First-principles data

## monoclinic LuSbBr6 (C2)
rVV10 results
softest optical mode frequency at q = 0 (negative if unstable): 38.36 cm-1

## orthorhombic Rb2PdO2 (Immm)
GGA-PBEsol results
total (electronic + ionic) dielectric constant: 10.0

## orthorhombic GeAsSe (Pnna)
BEEF-vdW results
cell volume per atom: 29.2 Å3/atom
lab value: volume 24.94 Å³/atom (diffraction)

## orthorhombic VNi (Cmmm)
LDA results
remark: without LO-TO splitting
ω_max(Γ): 313 cm-1

## cubic TiRh7 (Fm-3m), ε_biax = +3% in the (001) plane, all other strains zero
GFN1-xTB (tight binding) results
E_strained − E_unstrained: 30.75 meV atom⁻¹
mean in-plane normal stress in the tension-positive convention: 10.30 GPa

## tetragonal Ca2MgNSb (P4/mmm)
GGA-PBEsol results
cell volume per atom: 20.2 Å3/atom

## monoclinic BaMgB2O5 (C2)
HSE12s results
effective mass of electrons: 0.53 m0

## trigonal MgSc2GeO6 (P-3m1), (0001) in-plane biaxial strain of +0.8%
GAM results
cell volume per atom: 12.8 Å3/atom

## hexagonal MoPtCu (P-6m2)
GGA-PBEsol results
elastic constant C13: 116.4 GPa
elastic constant C33: 572.9 GPa
elastic constant C44: 75.13 GPa
directionally averaged bare plasma frequency: 5.073 eV
ħω_p,ab: 3.843 eV
c-axis Drude plasma frequency: 6.903 eV

## tetragonal CoPt (P4/nmm), constrained to the RuPt lattice
GGA-PBEsol results
softest optical mode frequency at q = 0 (negative if unstable): 63.31 cm-1

## orthorhombic PdPt5Ag2 (Immm)
rMS-RPBEl results
cell volume per atom: 15.3 Å3/atom

## monoclinic MgGeO3 (magnesium metagermanate) (P2_1/m), (001) in-plane biaxial strain of +3.6%
rVV10 results
softest optical mode frequency at q = 0 (negative if unstable): 83.70 cm-1

## CuPt-ordered Ga2AsSb (R3m)
GGA-PBEsol results
cell volume per atom: 25.7 Å3/atom

## tetragonal PdNi2Al (P4/mmm), -1.5% [001] uniaxial strain
GGA-PBEsol results
remark: without LO-TO splitting
ω_max(Γ): 309 cm-1

## rhombohedral KLuTe2 (R-3m)
HSE results
cell volume per atom: 34.7 Å3/atom

## cubic BaSrFe2C6 (Fm-3m)
GGA-PBEsol results
formation enthalpy: 1.32 eV per atom